{"formula": "rhombohedral In₂S₃", "sg": "R3̄, rhombohedral", "experiment": "In2S3 (beta, I41/amd): highest zone-centre phonon 368 cm⁻¹ (300 K, Raman)", "xc": "PBEsol", "remark": "without LO-TO splitting", "highest optical phonon frequency at Γ [cm^-1]": 323}
{"formula": "orthorhombic Na₃HF₂", "sg": "Immm, orthorhombic", "xc": "r2SCAN", "remark": "without LO-TO splitting", "highest optical phonon frequency at Γ [cm^-1]": 840}
{"formula": "AgTaO3", "sg": "C2/m", "case": "+1.6% biaxial strain in the (010) plane", "xc": "r2SCAN", "remark": "without LO-TO splitting", "highest optical phonon frequency at Γ [cm^-1]": 915}
{"formula": "B2NP", "sg": "P3m1", "case": "+3% biaxial strain in the (10-10) plane, other dimensions held", "xc": "r2SCAN", "remark": "without LO-TO splitting", "highest optical phonon frequency at Γ [cm^-1]": 914}
{"formula": "rhombohedral Mg₂PH", "sg": "R3̄m, rhombohedral", "xc": "HSE06", "remark": "without LO-TO splitting", "highest optical phonon frequency at Γ [cm^-1]": 732}
{"formula": "trigonal Be₂HgZnSe₄", "sg": "P3m1, trigonal", "xc": "PBEsol", "remark": "without LO-TO splitting", "highest optical phonon frequency at Γ [cm^-1]": 539}
{"formula": "rhombohedral RbIrS₂", "sg": "R3m, rhombohedral", "case": "lattice parameters set to CsIrS₂ values", "xc": "r2SCAN", "remark": "without LO-TO splitting", "highest optical phonon frequency at Γ [cm^-1]": 329}
{"formula": "triclinic YZr₄O₉", "sg": "P1, triclinic", "case": "at a pressure of 5 GPa", "xc": "PBEsol", "remark": "without LO-TO splitting", "highest optical phonon frequency at Γ [cm^-1]": 671}
{"formula": "beta-KrF2", "sg": "P42/mnm", "case": "at 2 GPa", "xc": "rVV10", "remark": "without LO-TO splitting", "highest optical phonon frequency at Γ [cm^-1]": 505}
{"formula": "K2NaInI4", "sg": "P2/m", "xc": "r2SCAN", "remark": "without LO-TO splitting", "highest optical phonon frequency at Γ [cm^-1]": 131}
{"formula": "SbRh3", "sg": "Pm-3m", "case": "+2.4% biaxial strain in the (001) plane", "xc": "HSE06", "remark": "without LO-TO splitting", "highest optical phonon frequency at Γ [cm^-1]": 240}
{"formula": "orthorhombic Sc₂GaP", "sg": "Cmcm, orthorhombic", "xc": "PET-OMat-S (machine-learned potential)", "remark": "without LO-TO splitting", "highest optical phonon frequency at Γ [cm^-1]": 355}
{"formula": "spinel ZnGa2O4", "sg": "Fd-3m", "case": "-1.5% uniaxial strain along [111]", "experiment": "unstrained ZnGa2O4 (Fd-3m): highest zone-centre phonon 706 cm⁻¹ (powder, Raman)", "xc": "PBEsol", "remark": "without LO-TO splitting", "highest optical phonon frequency at Γ [cm^-1]": 689}
{"formula": "orthorhombic Y₂Si₃", "sg": "Imm2, orthorhombic", "xc": "MACE-MPA-0 (machine-learned potential)", "remark": "without LO-TO splitting", "highest optical phonon frequency at Γ [cm^-1]": 439}
{"formula": "orthorhombic ordered AlAs₀.₂Sb₀.₈", "sg": "Imm2, orthorhombic", "xc": "PET-MAD-S 1.6 (machine-learned potential)", "remark": "without LO-TO splitting", "highest optical phonon frequency at Γ [cm^-1]": 339}
{"formula": "tetragonal KGaSiS₄", "sg": "I4̄, tetragonal", "xc": "HSE06", "remark": "without LO-TO splitting", "highest optical phonon frequency at Γ [cm^-1]": 514}